First-principles data

r²SCAN gives OsGe2 (osmium digermanide) [C2/m] a volume per atom of 15.7 Å³/atom.
LAK gives Ta4AlC3 [P63/mmc] a volume per atom of 13.0 Å³/atom. In experiments on it, the volume is 12.64 Å³/atom (293 K, diffraction).
LDA gives Pt5Se4 [P2_1/c] a formation energy of -0.34 eV atom⁻¹. Measurements on Pt5Se4 (P21/c) find a formation enthalpy of -58 kcal/mol (298 K).
r2SCAN+D4 predicts that CsGdZnTe3 [Cmcm] has a formation energy of -1.29 eV atom⁻¹.